Measurements on unstrained CoSi2 (Fm-3m) find a volume of 12.87 Å³/atom (diffraction). Calculations on CaF2-type CoSi2 (+1% (001) biaxial strain) with GFN1-xTB (tight binding) yield a mean atomic volume of 13.8 Å³/atom.
Calculations on B2C2Cd3Si3 [P-6m2] with PET-OMAD-S (machine-learned potential) (remark: without LO-TO splitting) yield a maximum zone-center phonon frequency (no LO-TO splitting) of 733 cm⁻¹.
With MACE-MPA-0 (machine-learned potential), we obtain for ordered Rb0.5Li0.5Ta0.5Nb0.5O3 [R3m] a softest optical mode frequency at q = 0 (negative if unstable) of 77.73 cm⁻¹.
With PBE+D3(BJ), we obtain for ordered Ge0.75Si0.25O2 [R-3] (uniaxially strained by -0.8% along [1-100]) an electron effective mass m* of 0.21 m_0.
Calculations on Al2GaPtRu2 [Cmmm] (pressure: 10 GPa) with PET-OMat-S (machine-learned potential) yield a mean atomic volume of 13.3 Å³/atom.
Calculations on TiNb2TaO8 [Pm] with DFT-PBEsol yield a density of states within about 0.4 eV of the Fermi energy of 0.502 states/eV per atom.
Calculations on AlGaInSb3 [P3m1] with DFT-r2SCAN yield a mean atomic volume of 31.2 Å³/atom.
Calculations on LiCaHSiO4 [P21] with PBE+D3(BJ) yield a hole conductivity effective mass (directional harmonic mean) of 1.606 m_0.
Calculations on Pd7PtSi4 [Pmm2] with DFT-PBE (remark: doubtful: it includes the strain energy of another functional's geometry) yield a ΔH_f of -0.52 eV/atom.
With DFT-PBE, we obtain for S8Sn3Ti [R-3m] (+1.5% (0001) biaxial strain) a calculated bandgap of 0.54 eV.
Calculations on C6MoNb3Ta2 [P3m1] with DFT (LDA) yield a density of states within about 0.4 eV of the Fermi energy of 0.379 states/eV per atom.
Calculations on Nb2ReS8W [Pmm2] (-1% (001) biaxial strain) with r2SCAN+D3(BJ) yield an a-axis lattice constant of 3.192 Å, a b of 12.10 Å, a cell parameter along the c axis of 5.612 Å, a crystallographic density D_x of 6.222 g/cc, an average nearest-neighbor distance ⟨d_NN⟩ of 2.407 Å and a minimum distance from W to its nearest neighbors of 2.404 Å.
Calculations on Fe4MgNiO8 [F-43m] with PET-OMat-S (machine-learned potential) yield a softest optical mode frequency at q = 0 (negative if unstable) of 190.7 cm⁻¹.
Calculations on N6SiZr5 [C2/m] with PET-MAD-S 1.6 (machine-learned potential) yield a ΔH_f of -1.57 eV/atom.
With DFT (LDA), we obtain for Cs2O8RbTa [I-42m] (+3% (001) biaxial strain) an electron effective mass m* of 1.10 m_0.
With DFT-PBEsol, we obtain for ordered Mg0.25Cd0.75Te [Cm] (+2.4% (010) biaxial strain) an a-axis lattice constant of 17.32 Å, a b of 4.467 Å, a cell parameter along the c axis of 8.088 Å, a crystallographic density D_x of 5.234 g/cc, an average nearest-neighbor distance ⟨d_NN⟩ of 2.814 Å and a minimum distance from Cd to its nearest neighbors of 2.817 Å.
Calculations on HfNbO8V2 [C2/m] (fixed HfNbIr2O8 cell) with DFT-PBE yield a net magnetization of 0.25 μB/atom.
Measurements on unstrained AlGeLa (body-centred tetragonal, LaPtSi type, I41md) find a band gap of 0 eV (metallic, no gap). With DFT-PBEsol, we obtain for AlGeLa [P-6m2] (fixed LaGaGe cell) a calculated bandgap of 0.00 eV.
Calculations on a sheet of HfSTe (strained -0.5% along both in-plane axes) with DFT-PBEsol yield a softest optical mode frequency at q = 0 (negative if unstable) of 89.95 cm⁻¹.
Calculations on In2Ge2O7 [Fd-3m] (+1.2% biaxial strain in the (001) plane) with CHGNet 0.3.0 (machine-learned potential) yield a strain-induced change in total energy of 2.831 meV/atom and a ⟨σ_∥⟩ (tension positive) of 3.593 GPa.
In experiments on BiF3 (Fm-3m), the volume is 12.10 Å³/atom (295 K, diffraction). With DFT-PBE, we obtain for cubic BiF3 a mean atomic volume of 12.1 Å³/atom.
With PBE+U, we obtain for CoNa2NiO3 [C2/c] a net magnetization of 0.00 μB/atom.
With LDA+U, we obtain for HfZrTi2Se8 [Pmm2] (+5.4% shear strain between [100] and [010]) (remark: doubtful: the gap is so narrow that the bands may be crossed or inverted) a calculated minimum direct band gap of 0.226 eV.
Calculations on Al2CuRu [P4/mmm] with DFT-PBEsol yield a mean atomic volume of 13.0 Å³/atom.